compound	symmetry	system	theory	result	lab value
C5FeO5	C2/c	-	r²SCAN+rVV10	a-axis lattice constant 11.45 Å; cell parameter along the b axis 6.612 Å; length of lattice vector c 9.019 Å; ρ 2.008 g/cm³; average nearest-neighbor distance 1.201 Å; β (conventional cell) 108.4 deg	a = 11.71, b = 6.8, c = 9.28 Å (X-ray diffraction, on the paper's own axes)
TiSn3S8	R-3m	-	MACE-MPA-0 (machine-learned potential)	bulk modulus B0 48 GPa	-
Zn3STe2	P1	-	DFT (PBEsol)	ΔHf -0.36 eV/atom	-
C4H6S2	P21/c	-	DD-RSH-CAM	calculated minimum vertical band gap 4.412 eV	-
Ga7P2As4Sb	R3m	-	PET-OMAD-S (machine-learned potential)	bulk modulus B0 65 GPa	-
Cu10AlIn	P-62m	-	LAK	density of electronic states g(E) within roughly 0.4 eV on either side of the Fermi level 0.267 states/eV per atom	-
InSb	Cmcm	at 1 GPa	DFT (r2SCAN)	maximum first-shell Sb–neighbour separation r_max 3.963 Å; volumetric change -2.388 %	-
TiRh	Pmma	-	DFT (PBEsol)	density of electronic states g(E) within roughly 0.4 eV on either side of the Fermi level 0.976 states/eV per atom; Voigt–Reuss–Hill shear modulus 60.94 GPa; aggregate Young's modulus Y (VRH) 166.6 GPa; νH 0.366; longitudinal sound velocity vl (polycrystalline) 5.774 km s⁻¹; shear sound speed (polycrystalline) 2.651 km s⁻¹	-